{"compound": "Pd3TeSe3", "space_group": "Cm", "method": "SG4", "electronic density of states near the Fermi level (within about 0.4 eV) [states/eV per atom]": 0.516}
{"compound": "C11b PdTi2", "method": "DFT-HSE06", "electronic density of states near the Fermi level (within about 0.4 eV) [states/eV per atom]": 0.507}
{"compound": "W2Ta3", "space_group": "I4/mmm", "system": "neutral Ta-site vacancy (VTa) (8-fold site), supercell size: 25 atoms", "method": "OFR2", "electronic density of states near the Fermi level (within about 0.4 eV) [states/eV per atom]": 0.978}
{"compound": "ordered Hf0.625Zr0.375N", "space_group": "P2/m", "system": "C on the N site (CN) (site 1 of 4), 12.5% C doping", "method": "DFT-PBEsol", "electronic density of states near the Fermi level (within about 0.4 eV) [states/eV per atom]": 0.272}
{"compound": "InIr2Sc4", "space_group": "R-3m", "system": "neutral In-site vacancy (VIn), supercell size: 49 atoms", "method": "DFT (LDA)", "electronic density of states near the Fermi level (within about 0.4 eV) [states/eV per atom]": 0.688}
{"compound": "AlCo5NbTi", "space_group": "P4/mmm", "system": "neutral Al on the Co site (AlCo) (next to 8 Co and 4 Nb), supercell size: 32 atoms", "method": "DFT-r2SCAN", "electronic density of states near the Fermi level (within about 0.4 eV) [states/eV per atom]": 0.506, "spin polarization around the Fermi energy [%]": 8.60, "total magnetization of the cell [μB]": 3.223, "highest spin magnetic moment among all atomic sites [μB]": 1.452}
{"compound": "Heusler TiCo2Al", "space_group": "Fm-3m", "method": "AM05", "electronic density of states near the Fermi level (within about 0.4 eV) [states/eV per atom]": 0.704, "spin polarization around the Fermi energy [%]": 19.20, "highest spin magnetic moment among all atomic sites [μB]": 0.398, "experimental value": "ordered moment = 0.35 μB (for Co)"}
{"compound": "delta-SnAu", "method": "DFT-PBEsol", "electronic density of states near the Fermi level (within about 0.4 eV) [states/eV per atom]": 0.337}
{"compound": "NiHf4Si", "space_group": "P4/mcc", "system": "Al on the Ni site (AlNi), substituted fraction x = 1/4", "method": "SG4", "electronic density of states near the Fermi level (within about 0.4 eV) [states/eV per atom]": 0.931}
{"compound": "CrCo2Ge", "space_group": "Fm-3m", "system": "neutral Co vacancy, 32-atom cell", "method": "DFT-r2SCAN", "electronic density of states near the Fermi level (within about 0.4 eV) [states/eV per atom]": 0.607, "spin polarization around the Fermi energy [%]": 68.57, "total magnetization of the cell [μB]": 29.11, "highest spin magnetic moment among all atomic sites [μB]": 2.343}
{"compound": "SrAu2ZnGa", "space_group": "I-4m2", "system": "neutral Ga-on-Au antisite, 25-atom cell", "method": "r2SCAN+SOC", "electronic density of states near the Fermi level (within about 0.4 eV) [states/eV per atom]": 0.422}
{"compound": "NiBaGe", "space_group": "Pnma", "system": "Sb on the Ge site (SbGe), substituted fraction x = 1/8", "method": "optB88-vdW", "electronic density of states near the Fermi level (within about 0.4 eV) [states/eV per atom]": 0.607}
{"compound": "RuI3", "space_group": "P-31m", "system": "neutral I vacancy, 24-atom cell", "method": "r2SCAN+D3(BJ)", "electronic density of states near the Fermi level (within about 0.4 eV) [states/eV per atom]": 0.819, "spin polarization around the Fermi energy [%]": -47.46, "total magnetization of the cell [μB]": 4.972, "highest spin magnetic moment among all atomic sites [μB]": 0.597}
{"compound": "Al5Ni4Ru", "space_group": "P4/mmm", "system": "Cd on the Al site (CdAl) (site 3 of 3), substituted fraction x = 1/20", "method": "DFT-PBEsol", "electronic density of states near the Fermi level (within about 0.4 eV) [states/eV per atom]": 0.465}
{"compound": "CaZrIr4Si4", "space_group": "P4/mmm", "method": "rev-vdW-DF2", "electronic density of states near the Fermi level (within about 0.4 eV) [states/eV per atom]": 0.307}
{"compound": "LaRuIn5", "space_group": "P4/mmm", "method": "DFT-r2SCAN", "electronic density of states near the Fermi level (within about 0.4 eV) [states/eV per atom]": 0.411}